Calculated properties

Compound, Space group, experiment, Functional, Formation energy [eV/atom]
CrIrSe4, P2/m, -, DFT (r2SCAN), -0.5
RbLiWO4, P31c, -, DFT (r2SCAN), -2.4
Ba2CaMoO6, No. 225, -, hybrid DFT (HSE06), -2.7
TiNi3-type ThPd3, -, formation enthalpy -344.4 kJ/mol (high-temperature direct synthesis calorimetry), DFT (r2SCAN), -0.9